DFT results

r2SCAN+D3(BJ) gives triclinic AuOCl (P-1) a volume of 18.3 Å3/atom. Measurements on AuOCl (R-3) find a volume of 18.98 Å³/atom (diffraction). DFT (PBEsol) predicts that tetragonal WFe$_{2}$ScN (tungsten iron scandium nitride) (P4/mmm) has a volume of 12.2 Å3/atom. PET-OMat-S+D3(BJ) (machine-learned potential) gives Bi3AsS3Te3 (Pm) a volume of 28.1 Å3/atom. r2SCANh predicts that KYIn2I6 (R3) has a volume of 46.6 Å3/atom. PET-OMat-S (machine-learned potential) predicts that Mg2NF (I41/amd) (+2% biaxial strain in the (110) plane) has a volume of 11.7 Å3/atom. Experiment gives unstrained Mg2NF (I41/amd) a volume of 11.00 Å³/atom (diffraction). HSE06 hybrid DFT predicts that orthorhombic MgTiZnGa intermetallic (Pmmm) has a volume of 16.2 Å3/atom. SCAN+rVV10 predicts that cinnabar (HgS) (-0.75% uniaxial strain along [0001]) has a volume of 24.5 Å3/atom. When unstrained HgS (P3221) is measured, the volume is 23.55 Å³/atom (diffraction). r2SCAN meta-GGA gives orthorhombic BaAgAl$_{2}$Si (barium silver aluminum silicide) (Imm2) a volume of 22.4 Å3/atom. r2SCAN+D3(BJ) gives cubic CaAgSb (calcium silver antimonide) (F-43m) a volume of 25.6 Å3/atom. Experiment gives CaAgSb (Pnma) a volume of 24.75 Å³/atom (diffraction). r2SCAN meta-GGA gives tetragonal ScNaF$_{4}$ (scandium sodium fluoride) (P4/mmm) a volume of 11.5 Å3/atom. In the lab, ScNaF4 (P31) shows a volume of 12.50 Å³/atom (293 K, diffraction). HSE06 hybrid DFT gives orthorhombic ordered Ge$_{0.3}$Si$_{0.7}$ (Imm2) a volume of 20.9 Å3/atom. DFT (PBEsol) gives GaIn2AlN4 (Cmmm) a volume of 11.1 Å3/atom. OFR2 gives BaPdO3 (Pm-3m) a volume of 13.2 Å3/atom. r2SCAN-L predicts that hexagonal Sc4InSiC2 (P-6m2) has a volume of 17.4 Å3/atom. DFT (PBEsol) gives LaPt3P (P4mm) a volume of 17.9 Å3/atom. r2SCAN meta-GGA gives rhombohedral Ti$_{2}$PtN (titanium platinum nitride) (R-3m) a volume of 12.7 Å3/atom. HSE06 hybrid DFT gives hcp In a volume of 26.9 Å3/atom. In the lab, In (I4/mmm) shows a volume of 26.14 Å³/atom (diffraction). r2SCAN meta-GGA predicts that triclinic ScAu$_{4}$Zn intermetallic (P-1) has a volume of 17.5 Å3/atom. rVV10 gives trigonal HfTi$_{2}$S$_{6}$ (hafnium titanium sulfide) (P-31m) a volume of 20.6 Å3/atom. SevenNet-l3i5 (machine-learned potential) gives cubic ScHfRh$_{2}$ intermetallic (Fm-3m) a volume of 17.3 Å3/atom. HISS predicts that tetragonal TaPd$_{2}$Pt intermetallic (P4/mmm) has a volume of 15.2 Å3/atom. DFT (PBEsol) predicts that trigonal Mg$_{3}$Zn$_{3}$Se$_{4}$Te$_{2}$ (P3m1) has a volume of 26.2 Å3/atom. DFT (PBEsol) gives rhombohedral ordered GaP$_{0.4}$As$_{0.4}$Sb$_{0.2}$ (R3m) (at 1.5 GPa) a volume of 22.3 Å3/atom. HSE06 hybrid DFT gives Sr2PtH4 (I4/mmm) a volume of 14.8 Å3/atom.